Simulation summary

monoclinic C6F4I2 in P2_1/c, P = 1.5 GPa; HSE12; calculated band gap: 4.42 eV
tetragonal Al4Ir5Hf in P4/mmm; PET-OMat-S (machine-learned potential) (remark: without LO-TO splitting); highest zone-center phonon: 424 cm⁻¹
Na2LiSbS4 in I-4, on the lattice of Na2LiSbSe4; HSE06 hybrid DFT (remark: doubtful); electron effective mass: 0.43 electron masses
monoclinic C10H10Cl6IN2P in C2/m; r2SCAN+D4; electron effective mass: 1.22 electron masses
HfTa2SiC4 in P3m1; HSE06 hybrid DFT; formation energy: -0.06 eV per atom
TaCoPtAl5 in Pmm2; DFT (PBEsol); density of states within about 0.2 eV of the Fermi level: 0.421 states/eV per atom; shear modulus (Hill average): 82.51 GPa; Young's modulus (Hill average): 210.3 GPa; Poisson's ratio (Hill average): 0.274; longitudinal speed of sound in a polycrystal: 5.673 km/s; transverse speed of sound in a polycrystal: 3.163 km/s
monoclinic Sb3Al2N3P2 in Cm; PET-OMat-S (machine-learned potential); volume: 20.5 Å³ per atom
C4H8N2S2 in C2/c; rVV10; volume: 9.4 Å³ per atom; vs measured: volume = 9.57 Å³/atom (273 K, diffraction)
tetragonal DyCd3 in I4/mmm; DFT (PBEsol); density of states within about 0.4 eV of the Fermi level: 1.643 states/eV per atom
hexagonal Zn3FeZr2 in P6_3/mmc; optB86b-vdW; magnetic moment: 0.14 μB per atom
La5P4S in Immm; PET-OMat-S (machine-learned potential); lowest optical phonon at the zone centre (negative if imaginary): 68.59 cm⁻¹
cubic MoSrSe3 in Pm-3m; HSE06 hybrid DFT; volume: 24.7 Å³ per atom
trigonal plutonium(III) oxysulfide (Pu2O2S) in P-3m1, +1.6% uniaxial strain parallel to [0001]; optPBE-vdW; largest spin moment on one atom: 4.969 μB; energy relative to the unstrained cell: 1.670 meV/atom; uniaxial stress, positive in tension: 2.014 GPa
monoclinic GaAl2Cu3Se6 in C2, at the lattice parameters of Cu3Al2InSe6; HSE06+D3; calculated band gap: 1.44 eV
monoclinic In3Cd2ZnMn in C2/m; HSE06 hybrid DFT; formation energy: 0.08 eV per atom
tetragonal U3Si2C2 in I4/mmm; r2SCAN meta-GGA; magnetic moment: 0.76 μB per atom
monoclinic ZnSn2PbTe4 in P2/m; r2SCAN meta-GGA; volume: 30.7 Å³ per atom
BaRuAs in P4/nmm; optB88-vdW; formation energy: -0.62 eV per atom
rhombohedral InKSe2 in R-3m; DFT (PBEsol) (remark: without LO-TO splitting); highest zone-center phonon: 189 cm⁻¹
monoclinic Ni8Co4Fe in C2/m, P = 4 GPa; HSE06 hybrid DFT; calculated band gap: 0.00 eV
rhombohedral Zr2ZnFeO6 in R3; r2SCAN meta-GGA; magnetic moment: 0.40 μB per atom
monoclinic GaBi3S3Te3 in Pm; r2SCAN+rVV10; onset of strong absorption (10 per μm): 1.786 eV; reflectance at 589 nm: 47.07 %; refractive index at 589 nm: 4.983; extinction coefficient at 589 nm: 1.365; refractive index at 193 nm: 0.958; extinction coefficient at 193 nm: 1.582
Pd8CuAgIn6 in I4/mmm; DFT (PBEsol); density of states within about 0.4 eV of the Fermi level: 0.349 states/eV per atom
Mg5PbSSe5 in R3; B3LYP; calculated smallest direct gap: 3.330 eV